Computed values

MgPb2Sn2S5 (Imm2); MACE-MPA-0 (machine-learned potential) (remark: without LO-TO splitting); highest phonon wavenumber at q = 0 (without LO–TO splitting) 270 cm⁻¹
triclinic SeS (P1, triclinic); HSE06+D3 (remark: without LO-TO splitting); highest phonon wavenumber at q = 0 (without LO–TO splitting) 477 cm⁻¹
Ag3LuBr6 (R3); SevenNet-l3i5 (machine-learned potential) (remark: without LO-TO splitting); highest phonon wavenumber at q = 0 (without LO–TO splitting) 166 cm⁻¹
Sr2Au3Ga (Pmm2); PET-OMat-S (machine-learned potential) (remark: without LO-TO splitting); highest phonon wavenumber at q = 0 (without LO–TO splitting) 173 cm⁻¹
tetragonal SrCuGe3 (I4mm, tetragonal), in the SrPtGe3 lattice; HSE06 hybrid DFT (remark: doubtful: differences from other cells or methods may come from unequal k-meshes, smearings or other settings; without LO-TO splitting); highest phonon wavenumber at q = 0 (without LO–TO splitting) 222 cm⁻¹
Sc3Cu2Zn (P4/mmm), +1% uniaxial strain along [110], other dimensions held; HSE06 hybrid DFT (remark: without LO-TO splitting); highest phonon wavenumber at q = 0 (without LO–TO splitting) 236 cm⁻¹
triclinic HgAsAlSeTe3 (P1, triclinic); rev-vdW-DF2 (remark: without LO-TO splitting); highest phonon wavenumber at q = 0 (without LO–TO splitting) 364 cm⁻¹
trigonal BaRaPd2O6 (P3m1, trigonal); HSE06 hybrid DFT (remark: without LO-TO splitting); highest phonon wavenumber at q = 0 (without LO–TO splitting) 630 cm⁻¹
tetragonal Ta2MoNi (P4/mmm, tetragonal); EAM (force field) (remark: without LO-TO splitting); highest phonon wavenumber at q = 0 (without LO–TO splitting) 214 cm⁻¹
8H-SiC, uniaxial strain ε = -1.5% along [0001]; r2SCAN meta-GGA (remark: without LO-TO splitting); highest phonon wavenumber at q = 0 (without LO–TO splitting) 988 cm⁻¹ [expt.: unstrained SiC (3-layer polytype, F-43m): highest zone-centre phonon = 795 cm⁻¹ (Raman)]
AgZnInS3 (Cm); r2SCAN meta-GGA (remark: without LO-TO splitting); highest phonon wavenumber at q = 0 (without LO–TO splitting) 349 cm⁻¹
tetragonal Ir5Pt3 (P4/mmm, tetragonal); HSE06 hybrid DFT (remark: without LO-TO splitting); highest phonon wavenumber at q = 0 (without LO–TO splitting) 204 cm⁻¹